DFT results

When RuIr6 (space group C2/m) is calculated with DFT-PBEsol, the mean atomic volume is 14 Å^3/atom.
We ran DFT-r2SCAN on ordered Mg<sub>0.5</sub>Zn<sub>0.5</sub>O (space group No. 166) and found that its mean atomic volume is 10 Å^3/atom.
When ordered Cs<sub>0.25</sub>Rb<sub>0.75</sub>Au (space group No. 229) is calculated with DFT (LDA), the mean atomic volume is 31 Å^3/atom.
When spinel CdO<sub>4</sub>Rh<sub>2</sub> is calculated with DFT-r2SCAN, the mean atomic volume is 12 Å^3/atom.
When Cs<sub>2</sub>I<sub>4</sub>InTl (space group No. 10) is calculated with PET-OMAD-S (machine-learned potential), the mean atomic volume is 47 Å^3/atom.
We ran SevenNet-0 (machine-learned potential) on AlMn<sub>2</sub>Sb (space group No. 4) and found that its mean atomic volume is 15 Å^3/atom.
We ran SevenNet-l3i5 (machine-learned potential) on RuCoAl2 (space group P4/mmm) and found that its mean atomic volume is 13 Å^3/atom.
We ran DFT-PBEsol on Pt10In2AsP (space group Pmmm) and found that its mean atomic volume is 16 Å^3/atom.
When Li<sub>2</sub>N<sub>4</sub>Na<sub>2</sub>NbSc (space group No. 6) is calculated with DFT-PBEsol, the mean atomic volume is 12 Å^3/atom.
We ran DFT-PBE on CdPt<sub>2</sub>Sn (space group No. 187) and found that its mean atomic volume is 21 Å^3/atom.
When GeMgP<sub>2</sub> (space group No. 122) is calculated with vdW-DF-cx, the mean atomic volume is 23 Å^3/atom.
We ran PET-OMat-S+D3(BJ) (machine-learned potential) on Cl<sub>3</sub>Ga (space group No. 12) and found that its mean atomic volume is 23 Å^3/atom.
When CdMgO<sub>3</sub>Zn (space group No. 156) is calculated with SevenNet-l3i5 (machine-learned potential), the mean atomic volume is 11 Å^3/atom.
We ran DFT-PBE on Co3Cu2AgSn2 (space group Pmm2) (remark: doubtful) and found that its mean atomic volume is 15 Å^3/atom.
We ran SevenNet-l3i5 (machine-learned potential) on Ca<sub>3</sub>Hf<sub>4</sub>O<sub>12</sub>Sn (space group No. 204) and found that its mean atomic volume is 13 Å^3/atom.
We ran DFT (LDA) on AsGa<sub>4</sub>In<sub>2</sub>P<sub>5</sub> (space group No. 8) and found that its mean atomic volume is 22 Å^3/atom.
We ran MACE-MPA-0 (machine-learned potential) on double perovskite AgBr<sub>6</sub>Cs<sub>2</sub>In and found that its mean atomic volume is 36 Å^3/atom.
When Al<sub>3</sub>FeNi<sub>2</sub> (space group No. 164) is calculated with DFT-PBEsol, the mean atomic volume is 12 Å^3/atom.
When Mo<sub>2</sub>Sn<sub>6</sub>W (space group No. 21) is calculated with PET-OMAD-S (machine-learned potential), the mean atomic volume is 19 Å^3/atom.
We ran EAM (force field) on Au and found that its mean atomic volume is 17 Å^3/atom. In experiments on Au (Fm-3m), the volume is 16.88 Å³/atom (293 K, diffraction).
We ran DFT-PBEsol on AlN<sub>4</sub>Sc<sub>2</sub>Y (space group No. 8) and found that its mean atomic volume is 11 Å^3/atom.
When HfO<sub>4</sub>Si (space group No. 65) is calculated with MACE-MPA-0 (machine-learned potential), the mean atomic volume is 10 Å^3/atom. Measurements on HfO4Si (I41/amd) find a volume of 10.73 Å³/atom (diffraction).
We ran DFT-PBEsol on Al<sub>2</sub>As<sub>3</sub>GaIn<sub>2</sub>P<sub>2</sub> (space group No. 6) and found that its mean atomic volume is 24 Å^3/atom.
When CSi<sub>3</sub>Sn<sub>2</sub> (space group No. 44) is calculated with PET-OMat-S (machine-learned potential), the mean atomic volume is 21 Å^3/atom.